First-principles data

Task: estimate the PBE+D3(BJ) result for WMo3SSe7 [P3m1].
Answer: calculated largest spacing between adjacent energy levels near the Fermi level 0.631 eV and calculated electronic gap between occupied and empty levels 0.631 eV

Q: What does PBE+D3(BJ) give for argutite (GeO2)?
A: The ΔEf is -1.59 eV/atom.
When GeO2 (P42/mnm) is measured, the formation enthalpy is -580.1 kJ/mol, or -2.004 eV/atom (298.15 K).

Q: What does DFT-PBE give for the In2Sc2YN5(110) surface [I4mm] (9.4 Å thick film)?
A: The nearest-neighbor distance averaged over all atoms is 2.243 angstrom, the slab thickness d between the centres of the outermost atoms is 7.243 angstrom and the shortest interatomic distance is 2.143 angstrom.

Q: What does PBE+D3(BJ) give for an isolated sheet of VSe2 [P-3m1] (1L)?
A: The cleaving energy is 0.60 J/m^2.

Task: estimate the DFT-PBEsol result for a neutral Ba vacancy (site 1 of 3) in Ba4Nb2O9 [P63/m] (30-atom cell, from the pure elements).
Answer: formation energy 9.02 eV

Task: estimate the DFT-PBE result for the L12 Ir3V(111) surface (11.0 Å thick film).
Answer: DOS within ~0.2 eV of EF 0.830 states/eV per atom

Task: estimate the PET-OMat-S (machine-learned potential) result for FeMn [Pm-3m].
Answer: atomic volume 11.1 Å3/atom

Q: What does DFT-PBE give for NbAs2 [C2/m]?
A: The atomic volume is 18.3 Å3/atom.
In experiments on it, the volume is 18.01 Å³/atom (295 K, diffraction).

Task: estimate the DFT-r2SCAN result for neutral V_Cd (site 2 of 2) in Hg3Cd2MgTe6 [P3m1] (36-site supercell, all Δμ = 0 relative to the elemental phases).
Answer: formation energy 2.69 eV

Q: What does DFT-PBE give for neutral H_i in ZrN [P6_3/mmc] (36-atom supercell, Zr-rich conditions)?
A: The formation energy is 0.61 eV.

Q: What does RPBE give for the CsCl-type AlCo(110) surface (4.0 Å thick film)?
A: The DOS within ~0.2 eV of EF is 1.380 states/eV per atom.

Task: estimate the PBEsol+D3(BJ) result for a neutral Mg interstitial in MgCd4ZnSe6 [Cm] (36-atom cell, from the pure elements) (remark: doubtful: it includes the strain energy of another functional's geometry).
Answer: formation energy 0.12 eV

Q: What does DFT-PBEsol give for C_N (next to 3 Ge and 1 Sn) in SnGe2N4 [Imma] (1 out of 16)?
A: The a-axis lattice constant is 6.009 angstrom, the cell parameter along the b axis is 6.079 angstrom, the cell length c is 8.538 angstrom, the average bond length at the dopant site (4 nearest neighbors) is 2.071 angstrom and the volumetric strain based on volume per atom is 0.876 %.

Q: What does DFT-PBE give for ZnCdSeTe [R3m]?
A: The atomic volume is 29.4 Å3/atom.

Q: What does PET-OMat-S (machine-learned potential) give for AlSc3N4 [C2/m]?
A: The atomic volume is 10.8 Å3/atom.

Task: estimate the DFT (LDA) result for a film with its surfaces parallel to the (010) planes of NiGe (approximately 10 Å thick, with Co on the outermost Ni sites).
Answer: magnetization M 0.03 μB per atom

Task: estimate the DFT-PBEsol result for the (110) surface of Li2AgAl [F-43m] (4.4 Å film).
Answer: DOS within ~0.2 eV of EF 0.319 states/eV per atom

Q: What does vdW-DF-cx give for the ZnO(10-10) surface (8.5 Å thick film)?
A: The electron affinity (EA) is 4.94 eV.
Experiment gives the (10-10) surface of ZnO (P63mc) an electron affinity of 4.6 eV (single crystal, (10-10) face, sputtered and annealed, extrapolated to time zero after annealing, ARUPS).

Task: estimate the HSE06@PBE result for an isolated sheet of BiSb3SeSTe4.
Answer: ionization potential 5.14 eV

Task: estimate the DFT-PBEsol result for neutral V_Zr in m-ZrO2 (24-atom simulation cell).
Answer: net spin magnetic moment per cell 4 μ_B and maximum spin magnetic moment on a single atom 0.709 μ_B

Q: What does PBE+U give for MnSe [R-3m]?
A: The maximum spin magnetic moment on a single atom is 4.473 μ_B.

Q: What does DFT (LDA) give for ZnCdCl4 [C2/m]?
A: The effective mass of electrons is 0.34 m₀.

Q: What does PET-OMat-S (machine-learned potential) give for KMgBi [P4/nmm]?
A: The ΔEf is -0.46 eV/atom.

Q: What does DFT (LDA) give for the AlGa3As4(11-20) surface [P3m1] (6.0 Å thick film) (remark: doubtful: it includes the strain energy of another functional's geometry)?
A: The E_surf is 0.81 J/m^2.

Task: estimate the DFT-r2SCAN result for the Cu2SrSb2(100) surface [P4/nmm] (9.1 Å thick film).
Answer: DOS within ~0.2 eV of EF 0.420 states/eV per atom

Q: What does rev-vdW-DF2 give for a sheet of TaS2 [R-3m] (1 layer)?
A: The cleaving energy is 0.40 J/m^2.

Q: What does DFT (LDA) give for the SnCdTe2(11-20) surface [R-3m] (8.9 Å thick film) (remark: doubtful: it includes the strain energy of another functional's geometry)?
A: The E_surf is 0.40 J/m^2.

Q: What does DFT-PBE give for the BiPt2Y2Sb(11-20) surface [R3m] (9.4 Å thick film)?
A: The calculated electronic band gap is 0.00 eV.

Task: estimate the DFT-PBE result for Hf_Ca in C15 Pd2Ca [Fd-3m] (doped with 25% hafnium).
Answer: DOS within ~0.4 eV of EF 0.518 states/eV per atom

Task: estimate the DFT-PBEsol result for Ta_W in WB4 [Immm] (biaxial ε∥ = +1.5% on (001), doping level 1/6).
Answer: ΔE_sub 0.06 eV

Q: What does DFT-PBEsol give for neutral Se_Te in Zn2SeTe [P-4m2] (32-atom simulation cell)?
A: The average outward movement of the atoms coordinating the defect site is -0.130 angstrom and the largest displacement of a host atom is 0.130 angstrom.

Task: estimate the PBE+D3 result for As substituting for Se in a sheet of Ge2S3Se (1 in 6) (remark: doubtful).
Answer: ΔE_sub 0.96 eV